First-principles data

HfTa9O25 (space group P-1) by DFT-r2SCAN (remark: the magnetic order is undecided) => largest atomic moment 0.62 μB, magnetisation 0.03 T
cubic barium zirconate (space group Pm-3m) by DFT-r2SCAN => shear modulus 101 GPa, Young's modulus 250 GPa; vs expt.: shear modulus = 103 GPa, Young's modulus = 243 GPa
Y2ZrSi2 (space group P4/mbm) by DFT-r2SCAN => density 4.83 g/cm³, energy above competing phases 83 meV/atom, cohesive energy 5.43 eV/atom, states at Fermi level 0.49 per eV per atom
LiInTe2 (lithium indium telluride) (space group Pna21) by DFT-r2SCAN => net moment 0.00 μB/atom
TiPd2Zn(331) slab (space group Fm-3m) by DFT-r2SCAN => surface energy 1.73 J/m2
Ca2Cu2Zn (space group Immm), (110) surface by DFT-PBEsol => work function 2.74 eV
Th2BCl2 (space group R-3m) by r²SCAN+rVV10 => energy of formation -1.51 eV/atom
Tl2WO4 (thallium tungstate) (space group Fddd) by DFT-HSE06 => theoretical band gap 3.51 eV
Ti3WN6 (space group Ia-3) by DFT-r2SCAN => energy of formation -1.23 eV/atom
Ca27Mn4SnO32 (space group Cmmm) by r²SCAN+U => energy of formation -3.03 eV/atom
ZnIn2SnSb4(213) slab (space group I-42m) by r²SCAN+rVV10 (remark: may be polar) => surface energy 0.71 J/m2
AgCdZnTe3 (space group C2/m) by r²SCAN+rVV10 => volume 29.9 Å³/atom
Ba2HfTiO6 (space group Fm-3m) by an optimally tuned hybrid (PBE-based, with a spin-orbit correction) => theoretical excess of the least direct gap over the band gap, by the optimally tuned hybrid 0.00 eV
MgSn2S3 (space group Pnma), In replacing Sn by derived from HSE06, and from the study of a defect (r²SCAN+rVV10, against HSE06's band edges, with one trapped carrier's self-interaction removed) => distance of the dopant's acceptor level from the nearer band edge 0.69 eV
Li2Ca11Mg21Pd2O36 (space group Cm) by PBE0 => theoretical band gap 2.76 eV
ZnBe2S3 (space group Cc) by DFT-HSE06 => theoretical least direct gap 4.36 eV
Hf3TaC3N (space group Pm-3m) by DFT-r2SCAN => theoretical band gap 0.00 eV
Li2HfO3 (lithium hafnate) (space group C2/c), ion: Cu, by: interstitial, directions: 1 by HSE06 (on a learned potential's structures, which DFT didn't relax again where its forces were small, with any size correction from that potential's own relaxations, and in HSE06's lattice) => migration barrier for interstitial Cu along the easiest path, by HSE06 0.24 eV
Cs3NaSe (space group Pm-3m) by r²SCAN+rVV10 => net moment 0.00 μB/atom
pyrochlore Ca2Ru2O7(211) slab by DFT-r2SCAN (remark: may be polar) => surface energy 1.43 J/m2
LiBiF6 (lithium hexafluorobismuthate) (space group R-3), (01-12)-oriented surface by r²SCAN+D3 => semilocal ionisation energy 11.12 eV, semilocal electron affinity 7.40 eV
InRhO3 perovskite(121) slab, on: cation by DFT-r2SCAN => adsorption energy of CO on a metal or metalloid ion -2.15 eV
Hf24In7Ga8B24 (space group P-62m), (0001) surface by DFT-r2SCAN => adsorption energy of whole H2O in r2SCAN -0.20 eV
Y3Ge2(10-10) slab (space group R-3) by DFT-PBEsol => work function 3.40 eV